Computed values

formula & symmetry & case & theory & remark & result & experiment \\
\hline
MgIn & C2/m & - & PBEsol & - & average DOS within approximately ±0.2 eV of the Fermi level 0.420 states/eV per atom & - \\
AuAg2Te2 & C2/m & +2.4% biaxial strain in the (010) plane & WC & - & average DOS within approximately ±0.2 eV of the Fermi level 0.288 states/eV per atom & - \\
Mg$_2$HfPO$_6$ & R3, #146 & - & r2SCAN+rVV10 & doubtful: the average over energy may be far from the value at the Fermi level itself, and can even change the other way & average DOS within approximately ±0.2 eV of the Fermi level 0.485 states/eV per atom & - \\
ε-dititanium nitride & P4$_2$/mnm, #136 & -3% uniaxial strain along [001] & WC & - & average DOS within approximately ±0.2 eV of the Fermi level 0.481 states/eV per atom & - \\
InCoS$_2$ & P6$_3$/mmc, #194 & - & PBEsol & - & average DOS within approximately ±0.2 eV of the Fermi level 0.512 states/eV per atom & - \\
ordered In$_{0.5}$Ga$_{0.5}$Sb & R-3m, #166 & - & PBEsol+D3 & - & average DOS within approximately ±0.2 eV of the Fermi level 0.591 states/eV per atom; average electron speed at the Fermi level 8.826 10⁵ m/s & - \\
Li$_3$PdGa$_3$Sn$_2$ & P-62m, #189 & - & r2SCAN & doubtful & average DOS within approximately ±0.2 eV of the Fermi level 0.322 states/eV per atom & - \\
Co3Sn2S2 & R-3m & -1.5% biaxial strain in the (10-10) plane, other dimensions held & PBEsol & - & average DOS within approximately ±0.2 eV of the Fermi level 0.536 states/eV per atom; spin polarization ratio near the Fermi energy 19.72 %; largest local magnetic moment (spin contribution) 0.311 Bohr magnetons; ΔE vs. the undeformed cell 6.821 meV atom⁻¹; mean in-plane stress σ$_∥$ (positive = tensile) -4.822 GPa & unstrained Co3Sn2S2 (rhombohedral shandite, R-3m): ordered moment = 0.3 μB (for Co, earlier transport measurements as cited) \\
W2MoGe2Si4 & Fmm2 & +4.5% shear strain between [001] and [100] & BLYP & - & average DOS within approximately ±0.2 eV of the Fermi level 0.154 states/eV per atom & - \\
Cu$_6$BiSn & P-6m2, #187 & - & LDA & - & average DOS within approximately ±0.2 eV of the Fermi level 0.287 states/eV per atom & - \\
TiCoSi & P-62m & - & PBEsol & - & average DOS within approximately ±0.2 eV of the Fermi level 0.720 states/eV per atom & - \\
SrFe$_2$Se$_6$ & P-31m, #162 & at 0.5 GPa & r2SCAN & - & average DOS within approximately ±0.2 eV of the Fermi level 0.386 states/eV per atom; spin polarization ratio near the Fermi energy -30.33 %; largest local magnetic moment (spin contribution) 2.625 Bohr magnetons & - \\
TiSnTaS$_6$ & P3m1, #156 & -0.5% uniaxial strain along [11-20] & N12 & - & average DOS within approximately ±0.2 eV of the Fermi level 0.315 states/eV per atom & - \\
UV2 & P6/mmm & - & PBEsol & - & average DOS within approximately ±0.2 eV of the Fermi level 2.390 states/eV per atom; average electron speed at the Fermi level 1.995 10⁵ m/s & - \\
Ta5Sb & Cmmm & - & r2SCAN & - & average DOS within approximately ±0.2 eV of the Fermi level 0.660 states/eV per atom; energy relative to the P2/m phase 1.98 meV atom⁻¹ & - \\
Nb$_2$GeSTe & P3m1, #156 & - & optB88-vdW & - & average DOS within approximately ±0.2 eV of the Fermi level 0.535 states/eV per atom & - \\
Zr$_2$IrGa$_3$ & R-3m, #166 & - & HSE06 & - & average DOS within approximately ±0.2 eV of the Fermi level 0.380 states/eV per atom & - \\
Sc$_2$InP & R-3m, #166 & - & PBEsol & - & average DOS within approximately ±0.2 eV of the Fermi level 0.552 states/eV per atom; average electron speed at the Fermi level 4.331 10⁵ m/s & - \\
Ta$_3$ZrW$_2$C$_3$ & P3m1, #156 & - & LDA & - & average DOS within approximately ±0.2 eV of the Fermi level 0.468 states/eV per atom & - \\
beta1-Cu$_3$Al & - & -0.75% biaxial strain in the (110) plane & PBEsol & - & average DOS within approximately ±0.2 eV of the Fermi level 0.263 states/eV per atom; average electron speed at the Fermi level 11.83 10⁵ m/s; ΔE vs. the undeformed cell 1.487 meV atom⁻¹; mean in-plane stress σ$_∥$ (positive = tensile) -2.397 GPa & - \\
FeRh$_2$Ga$_3$ & P4/mmm, #123 & on the lattice of FeRh2Al3 & HSE06 & - & average DOS within approximately ±0.2 eV of the Fermi level 0.180 states/eV per atom; shear modulus (VRH average) 116.0 GPa; Young's modulus (Voigt–Reuss–Hill average) 299.6 GPa; elastic tensor component C$_{11}$ 389.0 GPa; elastic tensor component C$_{12}$ 163.7 GPa; elastic tensor component C$_{13}$ 165.6 GPa & - \\
ZrTaW$_2$C$_4$ & C2/m, #12 & at 1.5 GPa & r2SCAN & - & average DOS within approximately ±0.2 eV of the Fermi level 0.214 states/eV per atom & - \\
AgRu$_7$ & Fm-3m, #225 & on the lattice of AgAl7 & PBEsol & - & average DOS within approximately ±0.2 eV of the Fermi level 1.679 states/eV per atom & - \\
V$_7$Mo$_2$ & C2/m, #12 & +2.25% biaxial strain in the (100) plane, other dimensions held & PBEsol & - & average DOS within approximately ±0.2 eV of the Fermi level 1.387 states/eV per atom; ΔE vs. the undeformed cell 19.05 meV atom⁻¹; mean in-plane stress σ$_∥$ (positive = tensile) 9.866 GPa & - \\
Hf$_4$BC$_3$ & Pm-3m, #221 & +2.4% uniaxial strain along [111], other dimensions held & PBEsol & - & average DOS within approximately ±0.2 eV of the Fermi level 0.269 states/eV per atom; ΔE vs. the undeformed cell 9.184 meV atom⁻¹; uniaxial stress (tension positive) 9.787 GPa & - \\
HfNbSe$_2$Te$_2$ & C2/m, #12 & +0.5% biaxial strain in the (100) plane & r2SCAN+rVV10 & - & average DOS within approximately ±0.2 eV of the Fermi level 0.474 states/eV per atom; ΔE vs. the undeformed cell 0.414 meV atom⁻¹; mean in-plane stress σ$_∥$ (positive = tensile) 0.576 GPa & - \\
PbRh$_2$S$_6$ & P-31m, #162 & - & LDA & - & average DOS within approximately ±0.2 eV of the Fermi level 0.556 states/eV per atom & - \\
Pt$_7$Pd & Fm-3m, #225 & - & GW (G0W0@PBEsol) & - & average DOS within approximately ±0.2 eV of the Fermi level 1.754 states/eV per atom & - \\
VSi$_4$C$_4$Sn & Cm, #8 & - & rMS-RPBEl & - & average DOS within approximately ±0.2 eV of the Fermi level 0.177 states/eV per atom; spin polarization ratio near the Fermi energy -99.35 %; largest local magnetic moment (spin contribution) 0.834 Bohr magnetons & - \\
MoCo$_2$Ni & P4/mmm, #123 & - & HSE06 & doubtful: the average over energy may be far from the value at the Fermi level itself, and can even change the other way & average DOS within approximately ±0.2 eV of the Fermi level 0.346 states/eV per atom & - \\
Co4Al3 & I4/mmm & - & PBEsol & - & average DOS within approximately ±0.2 eV of the Fermi level 1.046 states/eV per atom; spin polarization ratio near the Fermi energy -55.73 %; largest local magnetic moment (spin contribution) 1.262 Bohr magnetons & - \\
Co2Cu4Al & C2/m & - & PBEsol & - & average DOS within approximately ±0.2 eV of the Fermi level 0.808 states/eV per atom; spin polarization ratio near the Fermi energy -37.41 %; largest local magnetic moment (spin contribution) 0.875 Bohr magnetons & - \\